SrGeTeO6 [P312]
functional: r2SCAN
volume: 13.5 Å³/atom
experiment: volume 13.34 Å³/atom (diffraction)

tau-Co$_{21}$Al$_{2}$B$_{6}$
functional: r2SCAN
volume: 9.7 Å³/atom

NbVO$_{5}$ [#62]
functional: r2SCAN
volume: 16.5 Å³/atom

GeTe$_{3}$ [#25]
functional: r2SCAN
volume: 30.7 Å³/atom

AsTe5 [P-3m1], no spin
functional: r2SCAN+rVV10
volume: 29.7 Å³/atom

C15b CaMgNi$_{4}$
functional: r2SCAN
volume: 14.0 Å³/atom

Rh$_{3}$Sn [#194]
functional: r2SCAN
volume: 15.1 Å³/atom

monoclinic AgO
functional: r2SCAN
volume: 13.5 Å³/atom
experiment: volume 13.25 Å³/atom (diffraction)

Ag$_{2}$BeSiTe$_{4}$ [#82]
functional: r2SCAN
volume: 28.1 Å³/atom

MoMnAs$_{2}$ [#31]
functional: r2SCAN
volume: 16.1 Å³/atom

TiMoGe [#62]
functional: r2SCAN
volume: 15.8 Å³/atom

rock-salt ScP [Fm-3m]
functional: r2SCAN
volume: 18.8 Å³/atom
experiment: volume 18.74 Å³/atom (diffraction)

W$_{2}$FeB$_{2}$ [#127]
functional: r2SCAN
volume: 10.5 Å³/atom

Ba$_{4}$Hf$_{3}$O$_{10}$ [#139]
functional: HSE06
volume: 15.4 Å³/atom

Ag3AsS4 [Pmn21]
functional: r2SCAN+rVV10
volume: 21.8 Å³/atom
experiment: volume 22.33 Å³/atom (diffraction)

TbOsB$_{2}$ [#62]
functional: r2SCAN
volume: 12.5 Å³/atom

MnOs [P-6m2]
functional: r2SCAN
volume: 13.7 Å³/atom

ScTi$_{2}$N [#65]
functional: r2SCAN
volume: 15.1 Å³/atom

Pr$_{3}$Pd$_{2}$Ge$_{3}$ [#63]
functional: r2SCAN
volume: 23.3 Å³/atom

Sc$_{3}$AlO$_{6}$ [#148]
functional: r2SCANh
volume: 10.9 Å³/atom

Y$_{2}$Se$_{3}$ [#70]
functional: r2SCAN
volume: 29.1 Å³/atom

BaRh$_{2}$Cu [#160]
functional: r2SCAN
volume: 22.6 Å³/atom

InAsTe$_{3}$ [#36]
functional: rev-vdW-DF2
volume: 30.2 Å³/atom

Cu$_{2}$InGaTe$_{4}$ [#82]
functional: r2SCAN
volume: 28.8 Å³/atom